| Crystal | Symmetry | System | Method | Remark | Result | experimental value |
|---|---|---|---|---|---|---|
| Cs3TeI | Pnma | - | DFT (PBE) | - | net magnetic moment 0.00 μB/atom | - |
| spinel zinc manganese oxide | - | - | a study of an altermagnet's splitting in HSE06 (with r2SCAN's k-mesh correction) | from a coarse k-mesh | mean altermagnetic splitting in HSE06 0.073 eV | - |
| Mg2TeS | I-42d | - | HSEsol | - | computed band gap 3.32 eV | - |
| CuLuSi | P63/mmc | - | r2SCAN meta-GGA | - | bulk modulus 102 GPa | - |
| CuBaSeF | P4/nmm | - | r2SCANh | - | formation energy -2.32 eV/atom | - |
| 1T-zirconium(IV) telluride | P-3m1 | - | r2SCAN+rVV10 | - | density 6.20 g/cm³; energy above competing phases -72 meV/atom; cohesive energy 4.72 eV/atom; states at Fermi level 0.20 per eV per atom | density = 6.38 g/cm³, cohesive energy = 4.58 eV per atom (heats of formation) |
| Nd2(OH)6·3H2O | Pmn21 | - | r2SCAN+rVV10 | - | density 3.59 g/cm³; energy above competing phases 52 meV/atom | - |
| Cr2VP | I-4 | - | DFT (PBE) | - | formation energy -0.45 eV/atom | - |
| K2NiBr6 | P-3m1 | - | r2SCAN+rVV10 | - | volume 29.0 Å³/atom | - |
| K2CoVO4(OH) | Ama2 | - | r2SCAN+U | - | volume 16.7 Å³/atom | - |
| Au2HgSiTe4 | I-4 | - | r2SCAN+rVV10 | - | shear modulus 8 GPa; Young's modulus 21.6 GPa | - |
| Bi3PbO8 | C2 | - | r2SCAN meta-GGA | - | net magnetic moment 0.08 μB/atom | - |
| Sn3Al3Yb2 | Immm | - | r2SCAN meta-GGA | - | density 7.42 g/cm³; energy above competing phases 62 meV/atom; cohesive energy 3.42 eV/atom; states at Fermi level 0.42 per eV per atom | - |
| FeK2H5 | C2/m | - | HSE06 hybrid DFT | - | computed least direct gap 2.90 eV | - |
| Mn2Th2I | Cmcm | - | r2SCAN meta-GGA | - | density 8.53 g/cm³; energy above competing phases 62 meV/atom; cohesive energy 4.25 eV/atom; states at Fermi level 0.63 per eV per atom | - |
| Ga4P5H3 | P1 | - | r2SCAN meta-GGA | - | net magnetic moment 0.00 μB/atom | - |
| Ni2Mn2SbAs | P-4m2 | - | r2SCAN meta-GGA | - | largest atomic moment 3.87 μB; magnetisation 0.99 T; size of the spin polarisation at Fermi level 67 %; lead of parallel spins over the best other order 165 meV per magnetic atom | - |
| gallium(I) chloride | Pnma | - | r2SCAN+rVV10 | - | volume 23.7 Å³/atom | - |
| copper(II) sulphide | P63/mmc | - | DFT (PBE) | - | volume 14.9 Å³/atom | CuS (Cmcm): volume = 16.71 Å³/atom (8 K, diffraction) |
| InBa2O2N | Cmc21 | compare: mixture | DFT (PBEsol) | - | volume in PBEsol 18.20 Å³ per atom; formation energy in PBEsol -1.651 eV per atom | - |
| europous carbonate | Pmmn | - | r2SCAN+U, with Eu²⁺ and U = 5 eV | - | position of the lowest empty 4f level by r2SCAN+U 12.4 eV; position of the highest filled 4f level by r2SCAN+U 1.6 eV | - |
| VCuO3 | Cmcm | - | r2SCAN meta-GGA | - | density 3.95 g/cm³; cohesive energy 5.23 eV/atom | - |
| MnLiN | P4/nmm | - | r2SCAN+rVV10 | - | computed least direct gap 0.95 eV | - |
| SnFe2U2 | P4/mbm | - | r2SCAN meta-GGA | - | density 12.46 g/cm³; energy above competing phases 106 meV/atom; cohesive energy 4.70 eV/atom; states at Fermi level 1.12 per eV per atom | - |